At the HISS level, CaZnO₂ (calcium zinc oxide) [P3₁21] shows a theoretical smallest direct gap of 4.862 eV. According to HSE, an ordered In₀.₅Ga₀.₅Te(101) slab [I4/mcm] (5.2 Å slab) has a theoretical smallest direct gap of 0.785 eV. At the GGA-PBEsol level, the (010) face of Rb₂CdZn₂S₄ (rubidium cadmium zinc sulfide) [C2/m] (5.8 Å slab) shows a theoretical smallest direct gap of 0.541 eV. At the vdW-DF-C09 level, an α-LiIO₃(101̄0) slab (4.7 Å slab) shows a theoretical smallest direct gap of 4.370 eV. According to GGA-PBEsol, HgP₂ (mercury phosphide) [P4₃2₁2] has a theoretical smallest direct gap of 1.167 eV. According to HSEsol, ordered AlAs₀.₂₅Sb₀.₇₅ [P3m1] has a theoretical smallest direct gap of 0.924 eV. At the r2SCAN+rVV10+SOC level, a MgBa₂S₂I₂(100) slab [I4/mmm] (12.4 Å slab) shows a theoretical smallest direct gap of 2.724 eV. According to HSE06+D3, a sheet of HgBr2 [P-3m1] (4 layers) has a theoretical smallest direct gap of 2.789 eV. Measurements on bulk HgBr2 (Cmc21) find a band gap of 3.6 eV (diffuse reflectance). According to sX-LDA, the (10-10) surface of CsMgI3 [P63/mmc] (14.1 Å film) has a theoretical smallest direct gap of 3.907 eV. In the lab, bulk CsMgI3 (CsNiCl3 type, P63/mmc) shows a band gap of 4.8 eV (approximate value). At the HSEsol level, the (112̄0) face of FrNbF₆ (francium niobium fluoride) [R3̄] (4.1 Å slab) shows a theoretical smallest direct gap of 7.604 eV. According to HSE, a KClF₂(112̄0) slab [R3̄m] (8.6 Å slab) has a theoretical smallest direct gap of 5.311 eV. According to GGA-PBEsol, Al₃BNP₃ [Cm] (remark: doubtful: the gap is so narrow that the bands may be crossed or inverted) has a theoretical smallest direct gap of 0.080 eV.